- Sn4Ge3C (P-43m), +2.4% uniaxial strain along [111]: PBEsol mean atomic volume 25.2 Å³ per atom
- SnGe5Si2 (P3m1), P3m1 order with 20% unlike pairs: PET-MAD-S 1.6 (machine-learned potential) mean atomic volume 23.6 Å³ per atom
- MgS (P6₃mc, #186), under 12 GPa pressure: PBEsol mean atomic volume 19.4 Å³ per atom; vs measured: MgS (Fm-3m) at ambient pressure: volume 17.61 Å³/atom (diffraction)
- NiPdSi2 (Pmn21): MACE-MPA-0 (machine-learned potential) mean atomic volume 13.5 Å³ per atom
- Ba2ZrTiO6 (P4mm): MACE-MPA-0 (machine-learned potential) mean atomic volume 14.5 Å³ per atom
- Al₇Co₂Cu₄Ni₂ (P3m1, #156): PBE mean atomic volume 14.2 Å³ per atom
- IrSi₂V (Pmc2₁, #26), (001) in-plane biaxial strain of -1%: PBEsol mean atomic volume 13.2 Å³ per atom
- FeMg₃Te₄ (P4̄m2, #115), (110) in-plane biaxial strain of +1.2%: MACE-MPA-0 (machine-learned potential) mean atomic volume 33.2 Å³ per atom